## InCa<sub>3</sub>O (space group P6<sub>3</sub>/mmc)
MACE-MPA-0 (machine-learned potential) results
mean atomic volume: 24.6 Å³/atom

## Y<sub>2</sub>CI<sub>2</sub> (space group R-3m)
r2SCAN+D3(BJ) results
mean atomic volume: 27.0 Å³/atom

## In<sub>3</sub>BiSe<sub>6</sub> (space group P2<sub>1</sub>/m)
DFT (PBEsol) results
mean atomic volume: 26.5 Å³/atom

## CaCu5-type Co<sub>5</sub>Y
MACE-MPA-0 (machine-learned potential) results
mean atomic volume: 13.8 Å³/atom
observed: volume 13.88 Å³/atom (diffraction)

## In<sub>6</sub>NSb<sub>3</sub>As<sub>2</sub> (space group Cm)
DFT (r2SCAN) results
mean atomic volume: 28.9 Å³/atom

## LiLuRhSb (space group Imm2)
SevenNet-0 (machine-learned potential) results
mean atomic volume: 17.8 Å³/atom

## YLu3Ni16Cd4 (space group P-43m)
BEEF-vdW results
mean atomic volume: 14.5 Å³/atom

## MnSi<sub>2</sub> (manganese disilicide) (space group I4/mmm)
DFT (PBEsol) results
mean atomic volume: 11.5 Å³/atom

## SnS (stannous sulfide) (space group I4/m)
MACE-MPA-0 (machine-learned potential) results
mean atomic volume: 31.8 Å³/atom
observed: SnS (Pnma): volume 24.31 Å³/atom (diffraction)

## Cd8O2Se5S (space group P1)
DFT (r2SCAN) results
mean atomic volume: 24.8 Å³/atom

## SnGeSe<sub>2</sub> (space group P2<sub>1</sub>/c)
rVV10 results
mean atomic volume: 27.0 Å³/atom

## Sn<sub>2</sub>Pd<sub>5</sub> (space group Ibam)
r2SCAN+D3(BJ)-ATM results
mean atomic volume: 16.6 Å³/atom

## In2MnNiO6 (space group P21/c)
hybrid DFT (HSE06) results
mean atomic volume: 10.3 Å³/atom

## Ca3MgTi4O12 (space group Pm)
DFT (r2SCAN) results
mean atomic volume: 10.9 Å³/atom

## Ni<sub>4</sub>Pt<sub>4</sub>FeMn<sub>2</sub> (space group Immm)
SevenNet-0 (machine-learned potential) results
remark: doubtful: it relaxed to a cell whose proportions differ from the given one's by over 8%
mean atomic volume: 13.3 Å³/atom

## ZnSr<sub>2</sub>NAs (space group P2<sub>1</sub>/m)
DFT (r2SCAN) results
mean atomic volume: 22.7 Å³/atom

## Al<sub>7</sub>Nb<sub>4</sub>Ta<sub>2</sub> (space group R-3m)
SevenNet-l3i5 (machine-learned potential) results
mean atomic volume: 16.5 Å³/atom

## Ti5Zn2Al (space group I4/mmm)
PET-MAD-S 1.6 (machine-learned potential) results
mean atomic volume: 15.9 Å³/atom

## Ga<sub>2</sub>STe<sub>2</sub> (space group Cm)
PET-OMat-S (machine-learned potential) results
mean atomic volume: 30.1 Å³/atom

## GaZn<sub>2</sub>Hf<sub>5</sub> (space group I4/mmm)
PET-MAD-S 1.6 (machine-learned potential) results
mean atomic volume: 18.7 Å³/atom

## ScS (space group P63/mmc)
PET-OMat-S (machine-learned potential) results
mean atomic volume: 18.2 Å³/atom
observed: ScS (Fm-3m): volume 17.23 Å³/atom (diffraction)

## CsNaZnS2 (space group C2/c)
hybrid DFT (HSE06) results
mean atomic volume: 26.7 Å³/atom

## TiMgN<sub>2</sub> (space group Pnma)
hybrid DFT (HSE06) results
mean atomic volume: 11.3 Å³/atom

## CuAgMg<sub>4</sub> (space group I422)
PET-OMat-S (machine-learned potential) results
mean atomic volume: 19.5 Å³/atom